First-principles data

Experimentally, SnO2 (Pbcn) has a band gap of 3.79 eV (film, (100) face, optical transmittance). We ran hybrid DFT (HSE06) on columbite-type SnO₂ (100) (film 9.6 angstroms in thickness) and found that its calculated band gap is 2.34 eV.
When SiO2 (P42/mnm) is measured, the optical gap is 8.75 eV (single crystal, 290 K, optical absorption threshold). When stishovite (SiO2) [P42/mnm] is calculated with HSE06@PBE, the calculated band gap is 7.52 eV.